Task: estimate the r2SCAN result for Ca at an interstitial site in orthorhombic lutetium tungstate.
Answer: binding energy for single-Ca insertion 1.05 eV, insertion voltage V_ins (one Ca atom added) 0.52 V, lattice volume expansion due to a single calcium interstitial -39.4 Å3 and Ca-induced change in net cell magnetic moment (one atom added) 2 μB

Q: What does r2SCAN+U give for Ba2Ti13O22 (space group Cc)?
A: The mean atomic volume is 12 Å³/atom.
Experiment gives Ba2Ti13O22 (Cmce) a volume of 11.20 Å³/atom (diffraction).

Task: estimate the r2SCAN result for Ta3MoCo2(131) surface (space group Fmm2) (spin-unpolarized).
Answer: specific surface energy 2.9 J/m2

Q: What does derived from a search for surface states (r2SCAN) give for boron carbide (space group Cm) (remark: may differ on a face or cut of like energy)?
A: The semilocal Eg(surface)/Eg(bulk) is 0.00 %.

Q: What does r2SCAN+rVV10 give for Ba3Au3Zn (space group Cmcm)?
A: The weighted surface energy of the Wulff shape is 0.64 J/m2, the relative area of the most exposed facet family in the Wulff construction is 17 %, the particle flatness (Wulff model) is 1.04, the elongation of the crystal's equilibrium form is 1.09, the degree of sphericity of the equilibrium crystal habit is 0.96 and the formation energy of a 5 nm nanoparticle is -0.477 eV atom⁻¹.

Task: estimate the r2SCAN+rVV10 result for RhCd8In15Ge8As32 (space group P1).
Answer: formation enthalpy -0.2 eV atom⁻¹

Task: estimate the r2SCAN with independent particles and HSE06's gap, at 589 nm result for defect chalcopyrite manganese gallium selenide (gap: HSE06, wavelength: 589, thickness: 500).
Answer: refractive index at 589 nm (for photon energies below the direct gap) 2.70 and birefringence at 589 nm (if below the direct band gap) 0.009

Q: What does PBEsol give for a neutral vacancy on the Hf sublattice in HfNi2Rh (space group P4/mmm)?
A: The vacancy-induced change in total magnetic moment is 3.12 μB.

Task: estimate the r2SCAN+rVV10 result for Si2BAs (space group I-42d).
Answer: magnetization M 0.0 μB/atom

Task: estimate the r2SCAN result for a neutral N vacancy in Nd3Ru2B2N3 (space group I4/mmm) (N-rich).
Answer: energy of formation 2.9 eV

Task: estimate the r2SCAN result for SrMg11Cu (space group C2/m).
Answer: rigidity modulus 24 GPa and E 59 GPa

Task: estimate the r2SCAN result for Bi7Ru16SbO48 (space group P-31m).
Answer: calculated density 7.36 g cm⁻³, decomposition energy ΔEd (compound minus competing phases) 59 meV per atom and cohesive energy per atom 4.71 eV atom⁻¹

Task: estimate the r2SCAN result for Au2Al2Sn (space group P-3m1).
Answer: mean atomic volume 20 Å³/atom

Task: estimate the the study of a defect (r2SCAN, along one configuration coordinate) result for an Y-for-Nb substitution in Nb2MoO8 (space group P1).
Answer: FWHM of the defect emission band at 300 K 0.73 eV and defect electron-phonon coupling strength (Huang-Rhys S) 22.8

Q: What does r2SCAN give for monoclinic Cu6Sn5(132) surface?
A: The specific surface energy is 0.8 J/m2.

Task: estimate the HSE06 result for AgCuZnSiTe4 (space group I-4).
Answer: mean atomic volume 28 Å³/atom

Task: estimate the r2SCAN result for BaLaAlO4 (space group P212121).
Answer: formation enthalpy -3.4 eV atom⁻¹

Task: estimate the G₀W₀@r2SCAN (with r2SCAN's spin-orbit coupling added) result for Ag2InGaSe4 (space group I-4).
Answer: calculated minimum direct gap minus fundamental gap from G0W0 with spin-orbit coupling 0.00 eV

Q: What does r2SCAN give for a dilute Cu solute in CoIr8 (space group I4/mmm)?
A: The binding energy of the copper–vacancy complex is 0.03 eV.

Task: estimate the r2SCAN+rVV10 result for beta-gallium oxyhydroxide.
Answer: magnetization M 0.0 μB/atom

Task: estimate the r2SCAN+rVV10 result for LiAuS (space group Fddd).
Answer: compression modulus 46 GPa

Q: What does r2SCAN, with HSE06's ε∞ give for neodymium chromite (space group Pnma)?
A: The static εr is 18.

Task: estimate the r2SCAN result for DyIr2Si2 (space group I4/mmm).
Answer: elongation of the crystal's equilibrium form 1, particle flatness (Wulff model) 1.275, relative area of the most exposed facet family in the Wulff construction 38 %, weighted surface energy of the Wulff shape 1.97 J/m2, formation energy of a 5 nm nanoparticle -0.932 eV atom⁻¹ and degree of sphericity of the equilibrium crystal habit 0.95

Task: estimate the r2SCAN result for CdAlSbTe(10-14) surface (space group R3m).
Answer: specific surface energy 0.6 J/m2

Q: What does r2SCAN give for beta-hafnium?
A: The magnetization M is 0.0 μB/atom.

Task: estimate the HSE06 result for Pb6GeO8 (space group P63mc).
Answer: calculated Eg^dir 3.40 eV and calculated band gap with SOC 3.30 eV

Task: estimate the HSE06 result for CaPt3O6 (space group Cmmm).
Answer: HSE06 minimum same-k energy spacing from the lowest conduction band to the next near the conduction band minimum (up to 5 eV) 0.22 eV

Task: estimate the r2SCAN result for Bi12CoTa3O28 (space group P1).
Answer: largest atomic magnetic moment 2.10 μB and magnetization 0.00 T

Q: What does r2SCAN+rVV10 give for skutterudite Sn3Ir2Te3?
A: The magnetization M is 0.0 μB/atom.

Task: estimate the HSE06 result for BiAlO3 (space group R3m).
Answer: calculated Eg^dir 4.13 eV and calculated band gap with SOC 3.67 eV

Q: What does r2SCAN give for Zr2Rh5Ga (space group Pbam)?
A: The rigidity modulus is 96 GPa and the E is 251 GPa.

Q: What does r2SCAN give for MgCoNi (space group Amm2)?
A: The formation enthalpy is -0.1 eV atom⁻¹.